Simulation summary

Compound & Space group & System & observed & Theory & Remark & Result \\
\hline
tetragonal Pd$_4$Ag$_3$Al & I4/mmm & at the lattice parameters of Pd$_4$Zn$_3$Al & - & r2SCAN+SOC & - & density of electronic states g(E) within roughly 0.2 eV on either side of the Fermi level 0.226 states/eV per atom \\
tetragonal Nb$_3$B$_2$ & P4/mbm & - & - & LAK & - & density of electronic states g(E) within roughly 0.2 eV on either side of the Fermi level 0.246 states/eV per atom \\
tetragonal NbW$_4$Mo$_5$ & P4/mmm & uniaxial strain ∥ [001]: +2% & - & PBEsol & - & density of electronic states g(E) within roughly 0.2 eV on either side of the Fermi level 0.611 states/eV per atom; uniaxial tensile stress (negative in compression) 8.226 GPa \\
orthorhombic Ta$_3$NbW$_2$Cu$_2$ & Pmm2 & - & - & PBEsol & - & density of electronic states g(E) within roughly 0.2 eV on either side of the Fermi level 0.851 states/eV per atom \\
Cu5SnPb & P4/mmm & - & - & PBEsol+D3 & - & density of electronic states g(E) within roughly 0.2 eV on either side of the Fermi level 0.319 states/eV per atom \\
orthorhombic Nb$_4$Al & Fmmm & uniaxial strain ∥ [001]: -0.75% & - & SCAN+rVV10 & - & density of electronic states g(E) within roughly 0.2 eV on either side of the Fermi level 0.922 states/eV per atom \\
HfNiSi3 & P2/m & +1.6% biaxial strain in the (100) plane & - & r2SCAN & - & density of electronic states g(E) within roughly 0.2 eV on either side of the Fermi level 0.186 states/eV per atom; elastic strain energy 7.842 meV per atom; average in-plane normal stress (+ tensile, − compressive) 5.232 GPa \\
trigonal Pt$_2$PdNi$_3$ & P3m1 & - & - & HSE12 & - & density of electronic states g(E) within roughly 0.2 eV on either side of the Fermi level 0.293 states/eV per atom; spin polarization P close to the Fermi level -22.81 %; highest spin magnetic moment among all atomic sites 1.470 μ_B \\
RaIrNiSe6 & P312 & on the lattice of RaIrPtSe6 & - & SCAN & - & density of electronic states g(E) within roughly 0.2 eV on either side of the Fermi level 0.519 states/eV per atom \\
Ta2RhTe6 & C2/m & - & - & rMS-RPBEl & - & density of electronic states g(E) within roughly 0.2 eV on either side of the Fermi level 0.507 states/eV per atom \\
hexagonal ZrHfCrC & P$\bar{6}$m2 & - & - & PBEsol & - & density of electronic states g(E) within roughly 0.2 eV on either side of the Fermi level 1.013 states/eV per atom; spin polarization P close to the Fermi level -24.62 %; highest spin magnetic moment among all atomic sites 0.495 μ_B \\
tetragonal SrCoHgGa$_2$ & P4/mmm & - & - & TM & - & density of electronic states g(E) within roughly 0.2 eV on either side of the Fermi level 0.612 states/eV per atom \\
orthorhombic Pu & Fddd & (010) in-plane biaxial strain of +3.6%, no out-of-plane cell relaxation & - & r2SCAN & - & density of electronic states g(E) within roughly 0.2 eV on either side of the Fermi level 2.224 states/eV per atom; mean Fermi velocity ⟨v$_F$⟩ 2.397 10⁵ m/s; elastic strain energy 77.18 meV per atom; average in-plane normal stress (+ tensile, − compressive) 17.91 GPa \\
tetragonal UPdAs$_2$ & P4/nmm & - & ordered moment 1.69 μB (for U, 8.7 K, neutron diffraction) & r2SCAN & - & density of electronic states g(E) within roughly 0.2 eV on either side of the Fermi level 0.862 states/eV per atom; spin polarization P close to the Fermi level 41.60 %; highest spin magnetic moment among all atomic sites 1.918 μ_B \\
tetragonal Sc$_5$Sb$_4$Te & I4/m & - & - & r2SCAN+SOC & - & density of electronic states g(E) within roughly 0.2 eV on either side of the Fermi level 0.269 states/eV per atom \\
Gd2AgZn & P4/mmm & -1% biaxial strain in the (001) plane & - & MS-B86bl & - & density of electronic states g(E) within roughly 0.2 eV on either side of the Fermi level 0.737 states/eV per atom; mean Fermi velocity ⟨v$_F$⟩ 3.469 10⁵ m/s; spin polarization P close to the Fermi level 18.59 %; highest spin magnetic moment among all atomic sites 7.016 μ_B \\
monoclinic LaRuPbSi & P2$_1$/m & uniaxial strain ∥ [010]: -1% & - & PBEsol & - & density of electronic states g(E) within roughly 0.2 eV on either side of the Fermi level 0.441 states/eV per atom; elastic strain energy 0.807 meV per atom; uniaxial tensile stress (negative in compression) -1.195 GPa \\
orthorhombic VNi$_5$ & Cmmm & uniaxial strain ∥ [001]: -1.5% & - & AM05 & - & density of electronic states g(E) within roughly 0.2 eV on either side of the Fermi level 1.108 states/eV per atom \\
orthorhombic LaSn & Cmcm & - & - & LDA & - & density of electronic states g(E) within roughly 0.2 eV on either side of the Fermi level 0.785 states/eV per atom; mean Fermi velocity ⟨v$_F$⟩ 3.494 10⁵ m/s \\
cubic IrSn$_2$ & Fm$\bar{3}$m & under biaxial strain of +1.5% in the (110) plane & - & MS2 & - & density of electronic states g(E) within roughly 0.2 eV on either side of the Fermi level 0.407 states/eV per atom; mean Fermi velocity ⟨v$_F$⟩ 7.619 10⁵ m/s; elastic strain energy 4.296 meV per atom; average in-plane normal stress (+ tensile, − compressive) 2.206 GPa \\
cubic SnPd4U & #216 & - & - & PBEsol & doubtful & density of electronic states g(E) within roughly 0.2 eV on either side of the Fermi level 1.807 states/eV per atom; elastic stiffness c11 213.8 GPa; elastic stiffness c12 136.8 GPa; highest spin magnetic moment among all atomic sites 1.726 μ_B; ν (Hill average) 0.353; polycrystalline longitudinal elastic wave velocity v$_l$ 4.337 km s⁻¹ \\
Fe3PtMn4 & Pmmm & - & - & PBEsol & - & density of electronic states g(E) within roughly 0.2 eV on either side of the Fermi level 1.358 states/eV per atom \\
tetragonal Ta$_2$W$_3$ & I4/mmm & - & - & r2SCAN+SOC & - & density of electronic states g(E) within roughly 0.2 eV on either side of the Fermi level 0.497 states/eV per atom \\
cubic RuPdAs & F$\bar{4}$3m & at the lattice parameters of RuPdP & - & PBEsol & - & density of electronic states g(E) within roughly 0.2 eV on either side of the Fermi level 0.366 states/eV per atom; mean Fermi velocity ⟨v$_F$⟩ 7.581 10⁵ m/s \\